formula	symmetry	system	method	remark	result	expt.
Au2CuGe3	P-3m1	-0.75% biaxial strain in the (0001) plane	DFT-PBE	-	strain perpendicular to the (0001) plane 0.641 %	-
TiSnS4	-	sheet	DFT-PBE	-	electron affinity 6.33 eV	-
ordered Ba$_{0.5}$Sr$_{0.5}$TiO$_{3}$	Fm$\bar{3}$m	-1% biaxial strain parallel to (111)	CHGNet 0.3.0 (machine-learned potential)	-	strain-induced change in total energy 2.492 meV atom⁻¹; direction-averaged in-plane stress σ$_{ip}$ (positive for tension) -3.176 GPa	-
BiAlPAs	P3m1	-	PET-OMat-S (machine-learned potential)	-	elastic stiffness constant C$_{11}$ 86.00 GPa; elastic stiffness constant C$_{12}$ 30.98 GPa; elastic stiffness constant C$_{13}$ 14.85 GPa; elastic stiffness constant C$_{33}$ 42.74 GPa; elastic stiffness constant C$_{44}$ -9.40 GPa	-
Sn5Ge	Cm	+3.6% biaxial strain in the (010) plane	DFT-PBEsol	-	a 24.32 Å; cell parameter along the b axis 4.701 Å; unit-cell edge length c 7.682 Å; density 5.420 g/cc; ⟨d$_{NN}$⟩ 2.761 Å; minimum first-shell coordination distance d$_{min}$ of Ge 2.688 Å	-
ordered SrHf$_{0.5}$Zr$_{0.5}$O$_{3}$	Amm2	-	DFT-PBE	doubtful: it includes the strain energy of another functional's geometry	formation energy -3.33 eV per atom	-
alpha-Ti	P63/mmc	-0.8% biaxial strain in the (10-10) plane	PET-MAD-S 1.6 (machine-learned potential)	-	strain-induced change in total energy 0.743 meV atom⁻¹; direction-averaged in-plane stress σ$_{ip}$ (positive for tension) -0.841 GPa	-
Bi$_{2}$CrIrO$_{6}$	P4mm	with the lattice vectors of Bi$_{2}$CrCoO$_{6}$	DFT-PBEsol	-	highest spin moment of any atom 2.594 Bohr magnetons	-
zincblende cadmium sulphide	-	ε_[001] = -3%, uniaxial	B3LYP	-	theoretical lowest direct bandgap 2.305 eV	unstrained CdS (zincblende, F-43m): band gap 2.4 eV (300 K, direct)
BeCd4Se2Te3	Cm	-1% uniaxial strain along [001]	DFT-PBEsol	-	strain-induced change in total energy 0.311 meV atom⁻¹; uniaxial stress (tension positive) -0.315 GPa	-
ordered Cd$_{0.5}$Hg$_{0.5}$S	P3m1	+0.8% biaxial strain parallel to (10$\bar{1}$0)	Stillinger-Weber (force field)	-	strain-induced change in total energy 1.192 meV atom⁻¹; direction-averaged in-plane stress σ$_{ip}$ (positive for tension) 0.946 GPa	-
KLaZr$_{2}$O$_{6}$	Fm$\bar{3}$m	-	SevenNet-l3i5 (machine-learned potential)	-	volume 14.7 Å³ per atom	-
Ge2Ga2Se5	P-3m1	-	PET-OMat-S (machine-learned potential)	doubtful: it includes the strain energy of another functional's geometry	formation energy -0.33 eV per atom	-
Pb$_{3}$ZrTi$_{2}$O$_{9}$	Cm	+0.5% biaxial strain parallel to (001)	DFT-PBEsol	-	longest Zr bond length in the first coordination shell 2.303 Å; strain perpendicular to the (001) plane -0.279 %	-
shandite-type Ni$_{3}$Sn$_{2}$S$_{2}$	-	+3% biaxial strain parallel to (11$\bar{2}$0), zero out-of-plane strain	vdW-DF2	-	theoretical electronic band gap 0.00 eV	unstrained Ni3Sn2S2 (R-3m): band gap 0 eV (metallic, no gap)
vanadium disulfide (VS$_{2}$)	Imma	-	PBE+D3(BJ)	-	net magnetization 0.33 Bohr magnetons per atom	-
BiAsSTe$_{2}$	-	two-dimensional structure, with the lattice vectors of BiSbSTe$_{2}$	DFT-PBEsol	-	theoretical electronic band gap 0.68 eV	-
ordered Ga$_{0.875}$Al$_{0.125}$P$_{0.375}$As$_{0.625}$	Cm	ε_[001] = -1.5%, uniaxial	DFT-PBE	-	strain-induced change in total energy 1.927 meV atom⁻¹; uniaxial stress (tension positive) -1.711 GPa	-
Hf$_{2}$ZrTaSe$_{8}$	P2/m	under uniaxial strain of +1% in the [010] direction, other dimensions fixed	r²SCAN+D3(BJ)	doubtful	DOS within ~0.4 eV of E$_{F}$ 0.246 states/eV per atom	-
CdMnAsCl	P-6m2	-	PBE+D3(BJ)	-	formation energy -0.18 eV per atom	-
NiAg3	P4/mmm	-	WC	doubtful	DOS within ~0.2 eV of E$_{F}$ 0.552 states/eV per atom	-
WSSe	P$\bar{6}$m2	-	r²SCAN+rVV10	-	formation energy -0.77 eV per atom	-
NbOCl3	P42/mnm	at 1.5 GPa	HSEsol	-	theoretical lowest direct bandgap 3.628 eV	-
CoIr2NiSi4	Pm	-1% biaxial strain in the (001) plane	DFT-PBE	-	a 5.252 Å; cell parameter along the b axis 3.291 Å; unit-cell edge length c 6.141 Å; density 9.612 g/cc; ⟨d$_{NN}$⟩ 2.346 Å; minimum first-shell coordination distance d$_{min}$ of Si 2.308 Å	-
ordered W$_{0.25}$Mo$_{0.75}$S$_{2}$	-	two-dimensional structure, uniaxial strain of +3% parallel to the shortest primitive vector	DFT-PBEsol	-	electron affinity 4.30 eV	-
TiTaWN3	Pm	-	r²SCAN+rVV10	doubtful: it includes the strain energy of another functional's geometry	formation energy -1.32 eV per atom	-
WTaSe$_{2}$Te$_{2}$	P3m1	-	PBE+rVV10L	-	formation energy -0.40 eV per atom	-
titanium disulfide (TiS$_{2}$)	P$\bar{3}$m1	+1% biaxial strain parallel to (0001)	GFN1-xTB (tight binding)	doubtful: it relaxed to a cell whose proportions differ from the given one's by over 8%	minimum optical phonon frequency ω$_{min}$ at the Γ point (imaginary modes negative) 222.2 1/cm	-
Fe7Ni	C2/m	-	DFT-PBE	-	minimum first-shell coordination distance d$_{min}$ of Ni 2.468 Å; longest Ni bond length in the first coordination shell 2.480 Å	-
RuFeAl$_{2}$	P4/mmm	at 4 GPa	DFT (r2SCAN)	-	DOS within ~0.2 eV of E$_{F}$ 0.755 states/eV per atom; mean carrier speed at the Fermi energy 3.694 10⁵ m/s; spin polarization ratio near the Fermi energy -53.71 %	-
Cu$_{2}$CdTiS$_{4}$	I$\bar{4}$2m	-1.5% biaxial strain parallel to (110)	DFT-PBEsol	-	strain perpendicular to the (110) plane 1.695 %	-
4Hc-tantalum diselenide	-	-	PBE+D3(BJ)	-	a 3.428 Å; unit-cell edge length c 24.82 Å; density 8.910 g/cc; ⟨d$_{NN}$⟩ 2.594 Å	a = 3.434 Å (4Hc); TaSe2 (α): density 8.6 g/cm³